crystal	space group	system	experimental value	theory	remark	highest optical phonon frequency at Γ [cm⁻¹]
CN	Pnnm	+0.5% uniaxial strain along [010]	unstrained CN (Pbca): highest zone-centre phonon = 2340 cm⁻¹ (20 K, Raman spectroscopy)	r2SCAN meta-GGA	without LO-TO splitting	1348
NiV5	Cmmm, #65	-	-	HSE06 hybrid DFT	without LO-TO splitting	311